## lutetium (P6_3/mmc, #194)
r²SCAN results
cell volume per atom: 29.4 Å³/atom
observed: volume = 29.69 Å³/atom (diffraction)

## B2CdO6Zr (R-3, #148)
PBE results
directionally averaged hole effective mass (harmonic mean): 1.221 m_0

## Al3Ga2In3N8 (Pm, #6)
HSE06@PBE results
theoretical lowest direct bandgap: 2.269 eV

## MoSi8Ti3 (C222, #21), (001) in-plane biaxial strain of -1%
PBE results
density of electronic states g(E) within roughly 0.4 eV on either side of the Fermi level: 0.321 states/eV per atom

## GeN4SiZn2 (P2_1, #4)
HSE06@PBE results
theoretical band gap Eg: 3.94 eV

## PtSi4 (P4/nbm, #125), -4.5% [100] uniaxial strain
PW91 results
theoretical band gap Eg: 0.00 eV

## thallium bismuth sulfide (R-3m, #166), using the TlInS2 cell parameters
PBEsol results
theoretical band gap Eg: 0.00 eV
observed: unstrained TlBiS2 (R-3m): band gap = 0.4 eV

## zirconium ditelluride, two-dimensional (2D) nanosheet, uniaxial ε = +0.5% along the shortest lattice translation
PBEsol results
density of electronic states g(E) within roughly 0.2 eV on either side of the Fermi level: 0.337 states/eV per atom
strain energy per atom: 0.128 meV atom⁻¹
uniaxial stress (tension positive): 0.243 N/m

## rock-salt potassium fluoride
PBE+D3(BJ) results
me*: 0.55 m_0

## NbMoO4 (Cmmm), on the lattice of NbTiO4
LDA results
density of electronic states g(E) within roughly 0.2 eV on either side of the Fermi level: 0.754 states/eV per atom
degree of spin polarisation around EF: 4.35 %
largest on-site spin moment: 0.202 μB

## Mg2PbSeTe2 (Imm2, #44), -1% [010] uniaxial strain
r²SCAN results
me*: 0.56 m_0

## BaZn2Sn2 (P4/nmm)
PBEsol results
remark: doubtful
density of electronic states g(E) within roughly 0.2 eV on either side of the Fermi level: 0.280 states/eV per atom

## MgS2 (R-3m, #166)
revPBE+D3(BJ) results
cell volume per atom: 20.0 Å³/atom

## InN3Y2 (Immm, #71)
PBE results
compression modulus: 154 GPa

## CdMn3Te4 (P-3m1, #164)
SevenNet-0 (machine-learned potential) results
remark: not the ground state; without LO-TO splitting
highest-frequency Γ mode without LO–TO splitting: 135 cm⁻¹

## AsBGaSb (R3m, #160)
PBE results
lowest optical-branch frequency at the BZ center (negative for an imaginary mode): 71.33 cm⁻¹